First-principles data

Compound & Symmetry & Case & Method & Remark & Result & experiment \\
\hline
ordered ZnSe$_{0.8}$Te$_{0.2}$ & Imm2, orthorhombic & - & HSE & - & calculated band gap 2.05 eV & - \\
SrZrN$_2$ & R$\bar{3}$m, rhombohedral & - & AM05 & without LO-TO splitting & ω$_{max}$(Γ) 584 1/cm & - \\
ordered PbS$_{0.5}$Se$_{0.5}$ & - & sheet, in-plane strain: +1.5%, biaxial & WC & - & strain-induced change in total energy 4.375 meV atom⁻¹; average in-plane stress σ$_{2D}$ (+ tensile, − compressive) 0.986 N/m & - \\
LaAlPAs & P3m1 & on the lattice of InAlPAs & DFT-LDA & without LO-TO splitting & ω$_{max}$(Γ) 433 1/cm & - \\
SbVS$_4$ & P$\bar{6}$m2, hexagonal & spin-polarized, FM & r²SCAN & - & electronic DOS in a window of about ±0.4 eV centered on the Fermi energy 0.365 states/eV per atom; DOS spin polarization near E$_F$ 11.12 %; largest local magnetic moment (spin contribution) 1.098 μB & - \\
In$_4$NAs$_3$ & Pmm2, orthorhombic & (010) biaxial strain, ε = -1% & DFT-LDA & - & electronic DOS in a window of about ±0.2 eV centered on the Fermi energy 0.054 states/eV per atom; strain-induced change in total energy 2.034 meV atom⁻¹; average in-plane stress (σ$_{xx}$ + σ$_{yy}$)/2 (tensile > 0) -1.279 GPa & - \\
anti-K2NiF4-type Ca$_4$Sb$_2$O & - & (001) biaxial strain, ε = +1.6% & GGA-PBEsol & - & volume per atom 25.5 Å^3/atom & unstrained Ca4Sb2O (I4/mmm): volume 25.53 Å³/atom (diffraction) \\
PbCdSSe & P3m1, trigonal & - & PBE0 & - & calculated band gap 2.51 eV & - \\
MgCdSn$_2$O$_4$ & P3m1, trigonal & lattice parameters set to MgCdZn$_2$O$_4$ values & PBEsol+D3(BJ) & - & electronic DOS in a window of about ±0.2 eV centered on the Fermi energy 0.144 states/eV per atom & - \\
HfTa$_2$C$_3$ & P$\bar{3}$m1, trigonal & -1.5% uniaxial strain parallel to [1$\bar{1}$00] & GGA-PBEsol & - & volume per atom 11.2 Å^3/atom & - \\
LiBS$_2$ & R3m, rhombohedral & - & PW91 & - & volume per atom 15.3 Å^3/atom & - \\
CdCaCl$_4$ & - & sheet & PW91 & - & calculated band gap 4.05 eV & - \\